DFT results

| Compound | Space group | Case | Theory | Volume [A^3/atom] | experiment |
|---|---|---|---|---|---|
| CdGeSe2 | P4/mmm, no. 123 | - | SevenNet-0 (machine-learned potential) | 23.2 | - |
| Sc2CaTe3 | P-3m1, no. 164 | - | r2SCAN+rVV10 | 27.1 | - |
| WTi3C4 | R-3m, no. 166 | - | SevenNet-0 (machine-learned potential) | 10.3 | - |
| cotunnite (lead chloride) | Pnma, no. 62 | at 4 GPa | DFT-r2SCAN | 24.0 | PbCl2 (Pnma) at ambient pressure: volume = 25.91 Å³/atom (diffraction) |
| InK2I5 | C2, no. 5 | - | CAM-B3LYP+SOC | 52.7 | - |
| KInO2 | R3m | - | DFT-PBEsol | 14.4 | - |
| AlZn3Ba | I4mm, no. 107 | - | DFT-PBEsol | 21.6 | - |
| Mo2Ru4CuAl | R-3m | - | DFT-r2SCAN | 13.9 | - |
| InGa3AlN5 | R3m | - | DFT-PBEsol | 12.0 | - |
| MgCd4Te5 | R3m | - | SG4 | 34.0 | - |
| Zr2Ti2N | P4/mmm, no. 123 | - | DFT-PBEsol | 15.9 | - |
| Au4Fr4SeS3 | Imm2, no. 44 | - | DFT-r2SCAN | 36.6 | - |
| VZr2HfN4 | Pmmm, no. 47 | - | SevenNet-0 (machine-learned potential) | 11.4 | - |
| chalcopyrite CuBS2 | - | +3% biaxial strain in the (110) plane | MS-PBEl | 14.8 | - |
| Zn3Hg2Be2Te7 | R3m, no. 160 | - | PBEsol0+SOC | 27.7 | - |
| GaAlN2 | Cm | +2.25% uniaxial strain along [100] | DFT-PBEsol | 11.0 | - |
| In3MgBa2 | Cm, no. 8 | - | MACE-MPA-0 (machine-learned potential) | 33.2 | - |
| In3ScSe6 | R3, no. 146 | - | SevenNet-l3i5 (machine-learned potential) | 26.3 | - |
| LaTiPt2Zn | I-4m2 | +1.5% biaxial strain in the (100) plane | DFT-r2SCAN | 19.9 | - |
| zinc-blende GaAs | F-43m | - | AM05 | 23.2 | volume = 22.59 Å³/atom (diffraction) |
| TiZrBa2O6 | Fm-3m, no. 225 | - | BLYP | 14.5 | - |
| RuNiCuAl2 | I4mm | -1.2% uniaxial strain along [110] | SevenNet-l3i5 (machine-learned potential) | 12.6 | - |
| Sc2Sr3O5Te | P4/mmm, no. 123 | - | MACE-MPA-0 (machine-learned potential) | 17.7 | - |
| ZnAsP | I212121 | - | DFT-HSE06 | 20.2 | - |
| KAlSe2 | I-42d | - | DFT-r2SCAN | 28.7 | - |
| Pt2PdZrSc2 | C2/c, no. 15 | -1% biaxial strain in the (001) plane | DFT-r2SCAN | 18.5 | - |
| Ga2Te3 | Imm2 | - | PET-MAD-S 1.6 (machine-learned potential) | 32.0 | - |
| YAuCu | I4mm | - | DFT (LDA) | 18.1 | - |
| LaCeIr2Ga6 | Amm2 | - | r2SCAN+SOC | 19.5 | - |
| Zn2CaSSe2 | I-4m2, no. 119 | - | DFT-PBEsol | 24.5 | - |
| ZrHf2S3Te3 | P3m1, no. 156 | - | vdW-DF3-opt2 | 25.8 | - |
| IrBiTe | P213 | - | DFT-PBEsol | 23.1 | - |